DFT results

Crystal	Symmetry	measured	Theory	Remark	Result
Ta3NbS6	P6322	-	r²SCAN	-	shear modulus G 77 GPa; Young's modulus 187 GPa
YTa(PO4)2(SeO4)	Cc	-	r²SCAN	-	shear modulus G 26 GPa; Young's modulus 69 GPa
Ge3P4	P-43m	-	the study of doping limits (r2SCAN, against HSE06's band edges)	-	upper limit of the Fermi level under n-type doping, measured down from the CBM -0.88 eV; lowest Fermi level attainable by p-type doping, referenced to the VBM 0.09 eV
Ca$_{3}$Cu$_{3}$Ga$_{8}$(121) surface	Immm, orthorhombic	-	r²SCAN	-	surface energy γ 1.04 J m⁻²
HfTa2Si6	C222	-	r²SCAN	-	bulk modulus 178 GPa
Sc2HfSe4	Cmmm	-	PBEsol	-	bulk modulus 69 GPa
Na$_{2}$MgTe$_{2}$(130) surface	Ibam, orthorhombic	-	r²SCAN	perhaps lowered by a distortion	surface energy γ 0.29 J m⁻²
MnNi$_{5}$(151) surface	Cmmm, orthorhombic	-	r²SCAN	-	vacuum work function 4.51 eV
TiV$_{2}$C$_{2}$	R$\bar{3}$m, rhombohedral	-	r²SCAN	-	total magnetic moment per atom 0.00 μB per atom
CdGa4P4S	R3m	-	r²SCAN	-	shear modulus G 46 GPa; Young's modulus 117 GPa
Ga$_{4}$As$_{2}$O$_{9}$	Pbam, orthorhombic	-	r²SCAN	-	mean atomic volume 12.3 A^3/atom
TaSn$_{2}$	Fddd, orthorhombic	volume = 22.04 Å³/atom (diffraction)	r²SCAN	-	mean atomic volume 22.3 A^3/atom